Simulation summary

When CoTa2 (I4/mcm) is measured, the volume is 15.49 Å³/atom (diffraction). With EAM (force field), we obtain for CoTa₂ in I4/mcm a volume of 15.7 Å³/atom.